DFT results

Within MS0, the (110) surface of GaAlSb2 [I-42d] (13.0 Å film) (remark: doubtful: it includes the strain energy of another functional's geometry) is found to have a surface energy of 0.65 J m-2. Within WC, Mn2Co4SiGe [P4/mmm, no. 123] is found to have a total magnetic moment per atom of 1.25 Bohr magnetons per atom. Within PET-OMat-S (machine-learned potential), Sc2CoSiGe [C2/m] is found to have a lowest optical-branch frequency at the BZ center (negative for an imaginary mode) of 109.8 cm-1. AgGaOS (001) [P21/c, no. 14] (thickness t = 11.6 Å) was studied in HSE06, where its IP equals 6.82 eV. Within HSE06, Ti3Ta4NbC4 [P3m1] is found to have a DOS near E_F (about ±0.4 eV) of 0.444 states/eV per atom. Within PET-MAD-S 1.6 (machine-learned potential), an As-on-Se substitution (4-fold site) in Sn2HgSe3 [C2/c, no. 15] (1 out of 12) is found to have a substitutional energy of 1.01 eV. The (001) surface of PtPd8 [I4/mmm] (5.8 Å film) was studied in BEEF-vdW (remark: doubtful: it includes the strain energy of another functional's geometry), where its surface energy equals 1.50 J m-2. NbIr3 [Pm-3m, no. 221] was studied in WC, where its DOS near E_F (about ±0.4 eV) equals 0.451 states/eV per atom. Within PBEsol, a neutral Ni vacancy defect in Rh3Ni2 [I4/mmm, no. 139] (25-atom cell, Ni-rich growth conditions) is found to have a formation enthalpy of 1.73 eV. Within PBEsol, Pd4AuSn (110) [C2/m, no. 12] (thickness t = 10.7 Å) is found to have a DOS near E_F (about ±0.2 eV) of 0.463 states/eV per atom. Within rVV10, a 2D slab of SnCl2 [C2/m, no. 12] (2-layer stack) is found to have a calculated bandgap energy of 2.40 eV. Measurements on bulk SnCl2 (Pnma) find a band gap of 3.9 eV (300 K, diffuse reflectance). TiSnPt2Se8 [Cm, no. 8] was studied in r²SCAN+D3(BJ), where its E_form equals -0.63 eV per atom. Within AM05, Sr2LaMg3Pd6Hg3 [F222, no. 22] (remark: doubtful: it includes the strain energy of another functional's geometry) is found to have an E_form of -0.52 eV per atom. Within PBEsol, Eu5Pd2 [C2/c] is found to have a shortest nearest-neighbor distance of 2.936 Å. Within PBEsol, the (10-10) surface of MnFeAs [P-62m] (16.1 Å film) is found to have a work function φ of 4.28 eV. A N-on-O substitution (next to 2 Nb) in NaBa3Nb2O9 [P-3m1, no. 164] (1 out of 18) was studied in HSE06 (remark: doubtful: the cell isn't fully relaxed), where its DOS near E_F (about ±0.4 eV) equals 0.106 states/eV per atom.